Calculated properties

crystal  space group  observed  functional  result
alpha-strontium metatantalate  -  band gap = 4.4 eV (orthorhombic)  MS2  calculated direct gap E<sub>g</sub>^dir 3.57 eV
GaF3  R-3c  formation enthalpy = -1163 kJ/mol (298 K)  vdW-DF3-opt2  E<sub>form</sub> -2.71 eV atom⁻¹
niggliite (PtSn)  -  formation enthalpy = -117 kJ/mol, or -0.607 eV/atom (NiAs type, 298 K)  PET-MAD (a learned potential that was trained on r2SCAN), at its own relaxed structure and not DFT's  E<sub>form</sub> -0.61 eV atom⁻¹
palladium(II) selenide (PdSe)  P4<sub>2</sub>/mbc  volume = 19.50 Å³/atom (153 K, diffraction)  r2SCAN  atomic volume 20.1 Å³/atom
rock-salt sodium iodide  -  bulk modulus = 15.1 GPa (NaCl structure, 298 K, adiabatic)  r2SCAN  B<sub>0</sub> 17 GPa
LaNiO<sub>2</sub>  P4/mmm  -  HSE06+D3  shear modulus of a randomly oriented polycrystal 80.6 GPa; Young's modulus (isotropic average) 209 GPa; Poisson's ratio (polycrystalline average) 0.294; single-crystal elastic constant C11 359 GPa; single-crystal elastic constant C12 142 GPa; single-crystal elastic constant C13 65.7 GPa
LuCd4O(BO3)3  Cm  -  revPBE+D3  lattice parameter along the a axis 7.972 Å; b-axis length 15.836 Å; lattice constant c 3.459 Å; ∠(a, c) 99.63 degrees
Sr<sub>5</sub>Nb<sub>4</sub>O<sub>15</sub>  P-3c1  static permittivity = 40 (polycrystal, 93% dense, microwave resonator)  HSEsol  total (electronic + ionic) dielectric constant 53.9